Simulation summary

PbPd$_2$Y$_5$ in I4/mcm, tetragonal was studied in r2SCAN, where its density equals 6.85 g/cm³, its energy above competing phases equals 19 meV/atom, its cohesive energy equals 4.65 eV/atom and its states at Fermi level equals 0.93 per eV per atom.
Within a hybrid's calculation of manganese's light (HSE06 ΔSCF on r2SCAN+U's structure, scaled to measurement), TaSnAlO$_6$ in P4$_2$nm, tetragonal (ion: Mn4+) is found to have an energy of Mn⁴⁺'s ²E line of 1.84 eV.
a Tc$_4$AcSi$_2$(010) slab in Cmmm, orthorhombic (another cut of the same face) was studied in PBE, where its work function equals 1.99 eV.
Within HSE (33% exact exchange) defect energies in mass action, GaAs (dopant: Zn, doping density: 10^19.7/cm³, growth: 900 °C at anion share 0.7) is found to have a log10 of the holes per cm³ of 19.70 and a supersaturation of -0.266 eV.
Within r2SCAN, a Sn$_2$Pt$_2$Ac(51$\bar{1}$) slab in C2/m, monoclinic is found to have a surface energy of 0.81 J/m².
VO$_5$As in P4/n, tetragonal was studied in r2SCAN, where its net magnetic moment equals 0.00 μB per atom.
TiC on 1.8 nm HfO2 and 0.7 nm SiO2, cap plane with 1 Al, oxygen plane with 2 N, contact plane with 4 Al was studied in VASP (PBE), where its threshold voltage equals 0.0921 V, its channel charge equals 9.52 10¹²/cm² and its effective work function equals 4.30 eV.
NbInS$_2$ in P$\bar{6}$m2, hexagonal was studied in r2SCAN, where its volume equals 20.8 Å³ per atom.
Within VASP (PBEsol with hybrid band edges), germanium containing 10^19.84 gallium atoms per cm³ and grown at 700 °C (remark: in holes, at the solubility limit) is found to have a log10 of the doping limit per cm³ of 20.49.
Within r2SCAN+U, scaled to measurement, hexagonal perovskite Ta$_4$Ba$_5$O$_{15}$ (ion: Mn4+) is found to have an energy of Mn⁴⁺'s ²E line from r2SCAN+U of 1.79 eV.
Within r2SCAN, USbAs in P4/nmm, tetragonal is found to have a net magnetic moment of 0.00 μB per atom.
Within r2SCAN+rVV10, Au$_4$ThCs in P6/mmm, hexagonal is found to have a net magnetic moment of 0.00 μB per atom.